DFT results

1. LiGaS₂ (space group I-42d): DFT (r2SCAN) calculated band gap 3.6 eV [experimental value: LiGaS2 (orthorhombic Pna21): band gap 4.15 eV (single crystal, optical absorption)]
2. In₃Ga₂P₄As (space group Imm2), -1.5% biaxial strain parallel to (001), zero out-of-plane strain: hybrid DFT (HSE06) mean distance to the nearest neighbour 2.441 Å, shortest distance from In to its first shell of neighbours 2.512 Å, longest distance from In to its first shell of neighbours 2.580 Å
3. LaOsSi3 (space group I4mm), -2% biaxial strain in the (001) plane: DFT (r2SCAN) density of states within about 0.2 eV of the Fermi level 0.354 states/eV per atom, energy relative to the unstrained cell 10.34 meV/atom, mean in-plane stress, positive in tension -4.707 GPa
4. MgCN₂ (space group R-3m): DFT (r2SCAN) volume 11 Å³ per atom
5. Sn₂PtS₄Se₂ (space group C2/m), under biaxial strain of +1% in the (100) plane: evGW@r2SCAN calculated smallest direct gap 2.102 eV
6. Ba₃Hf₂ZrO₉ (space group P-3m1): HISS calculated smallest direct gap 6.040 eV
7. SrPtZn (space group P6₃/mmc): DFT-PBEsol resistivity at 300 K 10 μΩ cm
8. MgTa₂O₆ (space group Amm2): MACE-MPA-0 (machine-learned potential) lowest optical phonon at the zone centre (negative if imaginary) 51.49 cm⁻¹
9. SrPdH₆ (space group R-3m): TASK mean electron mass 0.39 electron masses
10. HfPtSi (space group P63mc): PET-OMat-S (machine-learned potential) elastic constant C44 86.05 GPa, Poisson's ratio (Hill average) 0.312, longitudinal speed of sound in a polycrystal 4.455 km/s, transverse speed of sound in a polycrystal 2.326 km/s, elastic Debye temperature 301.2 K
11. GaAl₃N₄ (space group P3m1), uniaxially strained by -1.2% along [0001]: hybrid DFT (HSE06) calculated band gap 4.8 eV [experimental value: Al0.75Ga0.25N (alloy, wurtzite, P63mc): band gap 5.25 eV (film, 300 K, deep-UV photoluminescence)]
12. Hf4Si2CN (space group P-3m1): optB86b-vdW volume 15 Å³ per atom